{"formula": "SiGe", "sg": "R3m", "case": "(11-20)-plane biaxial strain: +1%", "xc": "PBEsol", "volume [Å³ per atom]": 21.6}
{"formula": "Zr3O", "sg": "P6322", "case": "+1.5% biaxial strain in the (10-10) plane", "xc": "PBEsol", "volume [Å³ per atom]": 17.7, "measured": "unstrained Zr3O (R-3c): volume 17.83 Å³/atom (diffraction)"}
{"formula": "CdHgSe₂ (cadmium mercury selenide)", "sg": "P3m1", "case": "(11-20)-plane biaxial strain: -1.5%", "xc": "Stillinger-Weber (force field)", "volume [Å³ per atom]": 27.4}
{"formula": "CaSO₄", "sg": "F-43m", "case": "uniaxial strain ∥ [111]: -1%", "xc": "PET-MAD-S 1.6 (machine-learned potential)", "volume [Å³ per atom]": 25.3, "measured": "unstrained CaSO4 (Cmcm): volume 12.73 Å³/atom (diffraction)"}
{"formula": "HgMnS₂ (mercury manganese sulfide)", "sg": "Cm", "case": "(001)-plane biaxial strain: -1.6%", "xc": "MACE-MPA-0 (machine-learned potential)", "volume [Å³ per atom]": 24.2}
{"formula": "Ba2TaRuO6", "sg": "P4/mmm", "xc": "PBEsol", "volume [Å³ per atom]": 13.1}
{"formula": "Fe-Tl compound Fe₂Tl", "sg": "Cmmm", "xc": "PBEsol", "remark": "not the ground state", "volume [Å³ per atom]": 14.8}
{"formula": "In₂Sc₃Al₃N₈ (indium scandium aluminum nitride)", "sg": "Pm", "xc": "PBE", "volume [Å³ per atom]": 13.3}
{"formula": "MgZnO₂ (magnesium zinc oxide)", "sg": "P4/mmm", "case": "uniaxial strain ∥ [100]: +2%", "xc": "rigid-ion Morse (force field)", "volume [Å³ per atom]": 9.4}
{"formula": "Ga-Al compound GaAl₁₁", "sg": "Amm2", "xc": "PBEsol", "volume [Å³ per atom]": 16.3}
{"formula": "K4OI2", "sg": "I4/mmm", "case": "+1% biaxial strain in the (100) plane", "xc": "PBE", "volume [Å³ per atom]": 36.9}
{"formula": "InGa₃N₃Sb", "sg": "Pmm2", "case": "uniaxial strain ∥ [100]: -0.8%", "xc": "PBE", "volume [Å³ per atom]": 16.1}